Formula & Symmetry & Case & Functional & Remark & Result & measured \\
\hline
trigonal PtLaI & P$\bar{3}$m1 & (0001) in-plane biaxial strain of +0.75% & HSE06+D3 & - & strain normal to the (0001) plane -0.843 % & - \\
monoclinic FeAsS$_{4}$ & C2/m & - & rev-vdW-DF2 & not the ground state & net moment 0.2 μB per atom & - \\
δ-AuSn & P63/mmc & +1% uniaxial strain along [0001], other dimensions held & r2SCAN & - & lowest optical phonon at the zone centre (negative if imaginary) 48.36 cm⁻¹ & - \\
tetragonal LiRh$_{2}$Ti & P4/mmm & - & HSEsol & - & elastic constant C13 88.77 GPa; elastic constant C33 259.7 GPa; elastic constant C44 59.88 GPa; Poisson's ratio (Hill average) 0.301; longitudinal speed of sound in a polycrystal 5.606 km/s; transverse speed of sound in a polycrystal 2.993 km/s & - \\
monoclinic CdAu$_{2}$SiSe$_{3}$Te & Cm & - & HSE06 & - & volume 27 Å³ per atom & - \\
tetragonal AgK$_{5}$O$_{2}$S & P4/mmm & - & PBEsol & - & energy of formation -1.0 eV per atom & - \\
L12 Pt$_{3}$Cr & Pm$\bar{3}$m & (001) in-plane biaxial strain of -0.75% & PBEsol & - & density of states within about 0.2 eV of the Fermi level 1.167 states/eV per atom; spin polarisation near the Fermi level 58.34 %; largest spin moment on one atom 2.667 μB; energy relative to the unstrained cell 1.940 meV/atom; mean in-plane stress, positive in tension -2.974 GPa & unstrained Pt3Cr (Pm-3m): ordered moment 2.88 μB (for Cr, polarized neutron diffraction) \\
trigonal PNO & P3$_{2}$ & - & PET-OMAD-S (machine-learned potential) & - & mean lattice thermal conductivity at 300 K 13.72 W/(m K); lattice thermal conductivity across the c axis at 300 K 9.743 W/(m K); lattice thermal conductivity along the c axis at 300 K 21.68 W/(m K); mean lattice thermal conductivity at 300 K with a single isotope of each element 13.73 W/(m K) & - \\
1T-HfS2 & P-3m1 & at 3 GPa & B3LYP & - & calculated smallest direct gap 3.007 eV & - \\
orthorhombic PtIrNiV & Pmmm & - & PBEsol+SOC & - & density of states within about 0.2 eV of the Fermi level 1.069 states/eV per atom; largest spin moment on one atom 0.378 μB; largest orbital moment on one atom, in size 0.017 μB & - \\
trigonal HgSnS$_{2}$ & P3m1 & +1.5% strain applied along the [11$\bar{2}$0] axis & HSE06 & doubtful: two programs disagree under PBEsol & calculated band gap 0.5 eV & - \\
LiAgZnSiSe3Te & P1 & - & PBEsol & - & bulk modulus 45 GPa & - \\
rhombohedral ZrTe$_{2}$ & R$\bar{3}$m & at a pressure of 3 GPa & r2SCAN+D3(BJ) & - & volume 29 Å³ per atom & - \\
Sr2CaSnTe2Se2 & P2/m & +2.4% shear strain between [001] and [010] & HSE12 & - & calculated smallest direct gap 2.511 eV & - \\
orthorhombic MgSiN2 & Pna21 & +1.2% uniaxial strain along [100] & r2SCAN & - & energy relative to the unstrained cell 1.237 meV/atom; uniaxial stress, positive in tension 3.139 GPa & - \\
orthorhombic Y$_{3}$ZnN & Pmmm & - & LDA & - & lowest optical phonon at the zone centre (negative if imaginary) 66.47 cm⁻¹ & - \\
TaNb2Ru3Ni3Cu3 & P-1 & - & SevenNet-0 (machine-learned potential) & doubtful: it relaxed to a cell whose proportions differ from the given one's by over 8% & shear modulus (Hill average) 26.19 GPa; Young's modulus (Hill average) 75.01 GPa; highest zone-centre vibration of the computed cell 211.0 cm⁻¹; energy of mixing from NbRuNiCu and TaRuNiCu in the Pmmm structure -1.116 meV/atom; Poisson's ratio (Hill average) 0.432; longitudinal speed of sound in a polycrystal 4.603 km/s & - \\
LaAlSeS & Pm & -0.8% biaxial strain in the (001) plane & r2SCAN & - & lowest optical phonon at the zone centre (negative if imaginary) 122.4 cm⁻¹ & - \\
MgCdSi2As4 & I-4 & -2.4% uniaxial strain along [110] & PBE0-1/3 & - & calculated band gap 3.1 eV & - \\
monoclinic ordered Ba$_{0.25}$Sr$_{0.5}$Ca$_{0.25}$Se & P2/m & -2% strain applied along the [100] axis & DD-RSH-CAM & - & calculated smallest direct gap 3.523 eV & - \\
orthorhombic CuMo & Pmma & in the MoPt lattice & HSE12s & - & calculated band gap 0.0 eV & - \\
trigonal Ge$_{3}$SeTe$_{2}$ & P3m1 & (0001) in-plane biaxial strain of -1.2% & PBEsol & without LO-TO splitting & top optical phonon 189 cm⁻¹ & - \\
rhombohedral ordered Mg$_{0.25}$Hg$_{0.5}$Zn$_{0.25}$Te & R3m & - & r2SCAN+rVV10+SOC & - & volume 33 Å³ per atom & - \\
cubic InY$_{2}$Mg & Fm$\bar{3}$m & - & r2SCAN & - & density 4.955 g/cm³; mean distance to the nearest neighbour 3.255 Å; lattice constant a 7.517 Å; mean distance from the Y site to its 8 nearest neighbours 3.255 Å & - \\